## K3TaSe6 in P1, no spin
r2SCAN results
formation energy: -1.02 eV per atom

## Ca1 In1 Pt1 in Pnma
r2SCAN results
formation energy: -0.94 eV per atom

## Ba2LaCuZrO7 in I4mm
r2SCAN results
formation energy: -2.88 eV per atom

## Gd3 Pb2 Pt13 in Imm2
r2SCAN results
formation energy: -0.75 eV per atom

## Cu1 Mn1 Ti1 in P4/nmm
r2SCAN results
formation energy: -0.08 eV per atom

## Bi1 Ga2 Mg1 Ni2 in P3̄m1
r2SCAN results
formation energy: -0.27 eV per atom

## Mg(BrO3)2 in P21/c
r2SCAN results
formation energy: -0.49 eV per atom

## Br3 Ge1 Tl1 in Pnma
r2SCAN+rVV10 results
formation energy: -0.73 eV per atom

## Ba3 Lu4 O9 in C2/m
HSE06 results
formation energy: -3.19 eV per atom

## Lu1 Ni4 Sc1 in F4̄3m
r2SCAN results
formation energy: -0.47 eV per atom

## As1 Li1 Mg1 in F4̄3m
HSE06 results
formation energy: -0.85 eV per atom

## Ba1 Fe1 O6 Si2 in I4/m
r2SCAN+U results
formation energy: -2.90 eV per atom

## ThCr2Si2-type BaCu₂S₂
PBE results
formation energy: -0.94 eV per atom

## HgFe2OF5 in I-4m2
r2SCAN+U results
formation energy: -2.20 eV per atom

## Th3P4-type La₃Se₄, spin polarization neglected
r2SCAN results
formation energy: -2.30 eV per atom
expt.: La3Se4 (I-43d): formation enthalpy = -1340 kJ/mol (298 K)

## Cr1 O3 Tl1 in Pnma
r2SCAN results
formation energy: -1.59 eV per atom

## Fe2O(SO4)2(OH)·H2O in P1
r2SCAN+U results
formation energy: -1.35 eV per atom

## Cs3Co2Fe3O10 in C2
r2SCAN+U results
formation energy: -1.50 eV per atom

## Ba1 Po2 Ra1 Te2 in C2
r2SCAN+rVV10 results
formation energy: -1.28 eV per atom

## Ag1 Mg5 in R3̄m
r2SCAN results
formation energy: -0.05 eV per atom

## Hf1 S1 Se1 in P3m1
r2SCAN+rVV10 results
formation energy: -1.68 eV per atom

## Eu1 Se4 Sr1 in P4/nbm
r2SCAN results
formation energy: -1.56 eV per atom

## C₅H₈O₄Se₃ in P1
r2SCAN+D3 results
formation energy: -0.35 eV per atom

## F6 Fe1 Nb1 in Fm3̄m
PBE results
formation energy: -2.61 eV per atom